DFT results

* BaO(100) on a KHoS2(10-11) substrate: r2SCAN+rVV10 work of separation 0.369 J/m², shortest distance across 2.61 Å, interface dipole 0.446 eV
* Ga2Y (space group I41/amd, no. 141): r2SCAN meta-GGA energy of formation -0.8 eV/atom; vs measured: Ga2Y (P6/mmm): formation enthalpy = -204.3 kJ/mol (powder, high-temperature direct synthesis calorimetry)
* TiO2(100) [P42/mnm]/trigonal GeO2(10-11) interface: r2SCAN+rVV10 with HSE06 band edges valence offset (film less substrate) 1.30 eV, conduction offset (film less substrate) -0.754 eV
* CdO (space group Fm-3m): r2SCAN+rVV10 bulk modulus 155 GPa; vs measured: bulk modulus = 148 GPa (monteponite, isothermal)